Simulation summary

Compound & Space group & System & Functional & Remark & Result & expt. \\
\hline
cubic MnH2 & No. 225 & - & PBEsol & - & mass per unit volume 5.513 g cm⁻³; mean distance to the closest neighbouring atom 1.773 angstrom; cell parameter a 4.094 angstrom; average distance from the Mn site to its 6 nearest neighbors 1.773 angstrom & - \\
tetragonal Ba2Cu2PSbF2 & No. 99 & - & r²SCAN & - & heat of formation -1.92 eV per atom & - \\
rhombohedral Ba2AuN & No. 166 & - & PBEsol & - & C33 82.42 GPa; C44 26.03 GPa; Poisson's ratio from the Hill-averaged bulk and shear moduli 0.312; longitudinal sound velocity vl (polycrystalline) 2.991 km/s; aggregate shear-wave velocity VS 1.563 km/s; θD from elastic constants 173.9 K & - \\
Li3AgCl4 & R3m & - & HSE06 & - & calculated minimum direct band gap 4.200 eV & - \\
Co8Mn3AlGa4 & Pm-3m & - & HSE06 & doubtful: it includes the strain energy of another functional's geometry & heat of formation -0.15 eV per atom & - \\
tetragonal CdMnSi & No. 129 & - & PBEsol+DMFT & - & maximum long-time d-shell magnetic moment in the paramagnetic phase 2.098 μB; largest instantaneous d-shell moment m_inst 2.696 μB & - \\
orthorhombic TcPt3O6 & No. 65 & - & r²SCAN+rVV10 & - & V/N 11.2 Å³/atom & - \\
rhombohedral Bi2S2Se & No. 160 & - & LDA & doubtful: the gap is so narrow that the bands may be inverted & hole effective mass mh* harmonically averaged over directions 0.349 mₑ & - \\
In2Al3N5 & C2/m & +2% biaxial strain in the (001) plane & r²SCAN & doubtful & CBM effective mass 0.33 mₑ & - \\
cubic V3PtN & No. 221 & - & HSE06 & - & Poisson's ratio from the Hill-averaged bulk and shear moduli 0.365; longitudinal sound velocity vl (polycrystalline) 6.243 km/s; aggregate shear-wave velocity VS 2.882 km/s; θD from elastic constants 425.7 K & - \\
rhombohedral CoRhAl5 & No. 160 & - & r²SCAN & - & mass per unit volume 4.918 g cm⁻³; mean distance to the closest neighbouring atom 2.539 angstrom; cell parameter a 2.827 angstrom; c-axis lattice parameter 43.43 angstrom; average distance from the Rh site to its 12 nearest neighbors 2.685 angstrom & - \\
monoclinic Co2Pt3Ni2 & No. 8 & - & r²SCAN & - & mass per unit volume 15.00 g cm⁻³; mean distance to the closest neighbouring atom 2.545 angstrom; cell parameter a 8.710 angstrom; b lattice parameter 2.676 angstrom; c-axis lattice parameter 7.820 angstrom; lattice parameter β (conventional cell) 94.90 ° & - \\
monoclinic C16H8Br2As2O2 & No. 14 & - & TASK & doubtful: the cells may differ in a second way, such as a distortion that only some of them made, so their differences needn't come from the stated change & hole effective mass mh* harmonically averaged over directions 0.579 mₑ & - \\
VPt2SSe5 & P3m1 & spins alternating (10-10) planes & rVV10 & - & calculated bandgap 0.00 eV & - \\
NbTa2VC3 & R3m & - & PET-OMat-S (machine-learned potential) & - & V/N 11.9 Å³/atom & - \\
trigonal In3GaPAs3 & No. 156 & -1.5% equibiaxial strain in (0001) & HSE06 & - & calculated minimum direct band gap 0.647 eV & - \\
PbZnSSe & Cm & - & MACE-MPA-0 (machine-learned potential) & - & lowest zone-center optical phonon frequency (negative if imaginary) 33.07 cm-1 & - \\
delafossite CuInO2 & R-3m & -1.5% uniaxial strain along [1-100] & PBEsol & - & V/N 13.6 Å³/atom & unstrained CuInO2 (R-3m): volume 13.60 Å³/atom (diffraction) \\
monoclinic LaYFe2CSi2 & No. 8 & - & HSE06 & - & N(E) within ~0.2 eV of EF 0.256 states/eV per atom & - \\
orthorhombic ordered Mg3Si0.5Ge1.5 & No. 71 & - & SevenNet-l3i5 (machine-learned potential) & - & heat of formation -0.11 eV per atom & - \\
Cr2Pd3Pt3 & Fmmm & spins ferromagnetic & HSE06 & doubtful: it includes the strain energy of another functional's geometry & heat of formation -0.29 eV per atom & - \\
tetragonal Ag2AuIn & No. 123 & using the Ni2AuIn cell parameters & PET-OMat-S (machine-learned potential) & - & C44 140.0 GPa; Poisson's ratio from the Hill-averaged bulk and shear moduli 0.417; longitudinal sound velocity vl (polycrystalline) 5.099 km/s; aggregate shear-wave velocity VS 1.923 km/s; θD from elastic constants 264.8 K & - \\
monoclinic Ba4Zn2N2AsP & No. 6 & - & HSE06 & - & calculated bandgap 1.41 eV & - \\
trigonal Au3Ag4Cu2In3 & No. 156 & - & r²SCAN+rVV10 & - & calculated bandgap 0.00 eV & - \\